Simulation summary

crystal  space group  case  theory  remark  result  measured
LiS5Se3  P1, triclinic  -  HSEsol  -  calculated band gap 0.00 eV  -
As2H2O6Zr  P-3m1, trigonal  -  OFR2  doubtful: it includes the strain energy of another functional's geometry  formation enthalpy -1.51 eV atom⁻¹  -
AsBGaN  P-6m2, hexagonal  2 GPa  HSE06+D3(BJ)  doubtful: the gap is so narrow that the bands may be crossed or inverted  calculated band gap 0.12 eV  -
rock-salt ScSe  -  biaxial ε_∥ = -0.75%, (110) plane  DFT-LDA  -  minimum optical phonon frequency ω_min at the Γ point (imaginary modes negative) 258.7 cm^-1  -
CGe6Si  P3m1, trigonal  biaxial ε_∥ = +1.5%, (0001) plane  HSE  -  N(E) within ~0.2 eV of E_F 0.064 states/eV per atom; E_strained − E_unstrained 5.435 meV/atom; avg. in-plane stress (+ = tension) 2.836 GPa  -
PSi  R-3m, rhombohedral  3 GPa  evGW@r²SCAN  -  calculated band gap 0.59 eV  PSi (Cmc21) at ambient pressure: band gap = 1.71 eV
I6LaRb3  C2/m, monoclinic  -  WC  doubtful: it includes the strain energy of another functional's geometry  formation enthalpy -1.67 eV atom⁻¹  -
PtTa  P4/nmm, tetragonal  -  DFT-LDA  doubtful: it includes the strain energy of another functional's geometry  formation enthalpy -0.61 eV atom⁻¹  -
Pd3Ag  R-3m  -  N12  -  cell volume per atom 15.3 Å³ per atom  -
Ta3V2W  Cmmm, orthorhombic  -  HSE  -  B_0 221 GPa  -
BeHgSe3Zn  Imm2, orthorhombic  -  GGA-PBEsol  doubtful  ⟨ε_∞⟩ 8.760; average κ_L at 300 K 2.480 W m-1 K-1; average lattice thermal conductivity of the isotopically pure crystal at 300 K 2.534 W m-1 K-1; isotropically averaged refractive index n(λ → ∞) 2.960  -
Ga2SbSe4  I4/m, tetragonal  -  GGA-PBEsol  without LO-TO splitting  maximum zone-center phonon frequency (no LO-TO splitting) 274 cm^-1  -